DFT results

We ran PET-OMAD-S (machine-learned potential) on Ta2PSbS2 (space group Cm) (+1.5% shear strain between [010] and [100]) and found that its E_strain is 0.987 meV/atom and its τ is 1.061 GPa.

We ran r²SCAN+rVV10 on SbBP2 (space group P-3m1) and found that its volume is 18 Å^3/atom.

When 1T-HfS2 (space group P-3m1) is calculated with LDA, the volume is 20 Å^3/atom.

We ran r2SCAN on AuCu₂Sn (space group Pmmn, orthorhombic) (+2.25% shear strain between [001] and [010]) and found that its density of states within about 0.2 eV of the Fermi energy is 0.249 states/eV per atom, its E_strain is 0.450 meV/atom and its τ is 0.466 GPa.

We ran LDA on MgCl2 (space group P-4m2) and found that its compression modulus is 19 GPa.

We ran r2SCAN on MoRu₂Pt₂Al₄ (space group P3m1, trigonal) and found that its unit cell dimension a is 4.057 Å, its cell length c is 10.80 Å, its ρ_calc is 8.588 g/cm³ and its ⟨d_NN⟩ is 2.491 Å.

When a nanosheet of NbWTe₄ (-1.5% biaxial strain in its plane) is calculated with PBE, the minimum optical phonon frequency ω_min at the Γ point (imaginary modes negative) is 66.12 cm-1.

When MgCdZnO₃ (space group Cm, monoclinic) (at 12 GPa) is calculated with LDA, the hole conductivity effective mass (directional harmonic mean) is 0.525 m_0.

We ran r2SCAN on LiNi3Cu3Ga (space group Amm2) and found that its calculated band gap is 0.0 eV.

We ran r2SCAN on hcp lead (space group P6₃/mmc, hexagonal) and found that its density of states within about 0.2 eV of the Fermi energy is 0.541 states/eV per atom.

In experiments on PbSnO3 (Fd-3m), the volume is 15.39 Å³/atom (diffraction). When lead metastannate (space group Amm2, orthorhombic) is calculated with PBE, the volume is 14 Å^3/atom.

We ran PET-OMat-S (machine-learned potential) on CoNiSi4 (space group R-3m) (+2% biaxial strain in the (0001) plane) and found that its E_strain is 7.511 meV/atom and its half-trace of the in-plane stress tensor (compression negative) is 4.694 GPa.